Q: What does PBE+D3(BJ) give for HfSeTe (P2/m) (uniaxial [100] strain of -1.2%)?
A: The strain-induced change in total energy is 0.567 meV per atom and the σ (uniaxial, tension positive) is -0.494 GPa.

As measured, unstrained Si3N4 (amorphous) has a band gap of 5.0 eV (298 K).
Task: estimate the HSE06@PBE result for beta-silicon nitride (P63/m) (uniaxial [1-100] strain of -1.2%).
Answer: calculated Eg 5.72 eV

Task: estimate the DFT-PBE result for TaVSe5 (tantalum vanadium selenide) (Cmmm).
Answer: electronic density of states near the Fermi level (within about 0.4 eV) 0.706 states/eV per atom

Q: What does CHGNet 0.3.0 (machine-learned potential) give for Na2CrFeF6 (sodium chromium iron fluoride) (C2/m) (remark: without LO-TO splitting)?
A: The highest Γ-point phonon frequency is 392 1/cm.

Task: estimate the GW (G0W0 from PBE) result for CdTiO2Cl2 (Pmm2).
Answer: calculated Eg 4.17 eV

Task: estimate the r2SCAN+D3(BJ) result for ordered W0.25Mo0.75S1.5Se0.5 (Cm) (external pressure of 1.5 GPa).
Answer: first-shell Mo bond distance (max.) 2.517 Å and ΔV/V -2.862 %

Experimentally, ZnSnO3 (R-3) has a band gap of 3.7 eV (powder, optical absorption).
Task: estimate the DFT-PBEsol result for ilmenite zinc metastannate.
Answer: calculated Eg 1.23 eV

Q: What does rev-vdW-DF2 give for a free-standing 2D crystal of HfTi2Se5Te (in the HfZr2Se5Te lattice)?
A: The vacuum work function is 5.35 eV.

Q: What does DFT-PBEsol give for the Ti-Nb-Li compound TiNb3Li4 (Im-3m) (biaxially strained by -3% in the (111) plane)?
A: The electronic density of states near the Fermi level (within about 0.2 eV) is 0.516 states/eV per atom, the strain-induced change in total energy is 14.53 meV per atom and the mean in-plane stress σ∥ (positive = tensile) is -5.180 GPa.

Task: estimate the DFT-PBEsol result for Nb2HfO6 (niobium hafnium oxide) (P42/mnm).
Answer: ΔHf -2.93 eV/atom

Q: What does DFT (r2SCAN) give for ordered Sr0.5Ca0.5RuO3 (Imm2) (uniaxial [100] strain of -0.75%)?
A: The net magnetization is 0.40 μB/atom.

Q: What does DFT (LDA) give for antifluorite rubidium sulphide?
A: The hole effective mass mh* harmonically averaged over directions is 3.508 m_e.

Q: What does r2SCAN+rVV10 give for PbCdSe2 (lead cadmium selenide) (Cm)?
A: The ΔHf is -0.52 eV/atom.

Q: What does TPSS give for ordered CrHf0.5Ti0.5N2 (P2/m) (shear strain of +3.6% between the [100] and [010] directions) (remark: doubtful)?
A: The electronic density of states near the Fermi level (within about 0.2 eV) is 0.243 states/eV per atom, the spin polarization near the Fermi level is -77.29 % and the maximum local spin moment is 2.334 Bohr magnetons.

Task: estimate the rVV10 result for ordered W0.25Mo0.75S2 (P-6m2).
Answer: average electron effective mass 0.68 m_e

Task: estimate the rigid-ion Morse (force field) result for ordered Ba0.5Sr0.5ZrO3 (R3m) (remark: doubtful).
Answer: bulk elastic modulus 181 GPa